pyrite CoS2: calculated and measured properties

### Net moment
| source | value | notes |
|---|---|---|
| lab | 0.3167 μB | saturation moment per atom, cubic pyrite, single crystal, 2 K, SQUID magnetometry |
| r²SCANh | 0.333 μB/atom | calculated |
| LDA | 0 μB/atom | calculated |
| revPBE+D3 | 0.323 μB/atom | calculated |
| B3LYP | 0.333 μB/atom | calculated |
| PBE+U | 0.333 μB/atom | calculated |
| HSE06 | 0.333 μB/atom | calculated |
| PBEsol | 0.28 μB/atom | calculated |
| optB88-vdW | 0.333 μB/atom | calculated |
| rev-vdW-DF2 | 0.327 μB/atom | calculated |
| PBE0 | 0.333 μB/atom | calculated |
| AM05 | 0.16 μB/atom | calculated |
| r2SCAN | 0.333 μB/atom | calculated |
| PBE | 0.302 μB/atom | calculated |
| rVV10 | 0.333 μB/atom | calculated |

### Formation energy
| source | value | notes |
|---|---|---|
| lab | -153.1 kJ/mol, or -0.5289 eV/atom | formation enthalpy, 298 K |
| RPBE | -0.219 eV/atom | calculated |
| PET-OMat (a learned potential that was trained on PBE), at its own relaxed structure and not DFT's | -0.342 eV/atom | calculated |
| r²SCAN+D4 | -0.506 eV/atom | calculated |
| BLYP | -0.254 eV/atom | calculated |
| HSEsol | -0.57 eV/atom | calculated |
| PBE | -0.365 eV/atom | calculated |
| rev-vdW-DF2 | -0.48 eV/atom | calculated |
| r²SCANh | -0.475 eV/atom | calculated |
| PBE0 | -0.502 eV/atom | calculated |
| r2SCAN | -0.46 eV/atom | calculated |
| vdW-DF-cx | -0.505 eV/atom | calculated |
| LDA | -0.602 eV/atom | calculated |
| HSE06 | -0.492 eV/atom | calculated |
| B3LYP | -0.43 eV/atom | calculated |

### Bulk modulus
| source | value | notes |
|---|---|---|
| lab | 118.3 GPa | cattierite, single crystal, linear P-V fit to 3.6 GPa, static compression |
| PBEsol | 140 GPa | calculated |
| optB86b-vdW | 118 GPa | calculated |
| BLYP | 96.9 GPa | calculated |
| LDA | 165 GPa | calculated |
| PBE0 | 84.9 GPa | calculated |
| RPBE | 108 GPa | calculated |
| HSEsol, Reuss's bound, as under hydrostatic pressure | 93.9 GPa | calculated |
| PET-OMat, Reuss's bound at 300 K, on a structure that the potential relaxed and DFT didn't | 121 GPa | calculated |
| PBE0, Reuss's bound, as under hydrostatic pressure | 74.7 GPa | calculated |
| PBE | 118 GPa | calculated |
| r2SCAN | 116 GPa | calculated |
| r²SCAN+rVV10 | 123 GPa | calculated |
| B3LYP, Reuss's bound, as under hydrostatic pressure | 44.2 GPa | calculated |
| PBE+U | 89 GPa | calculated |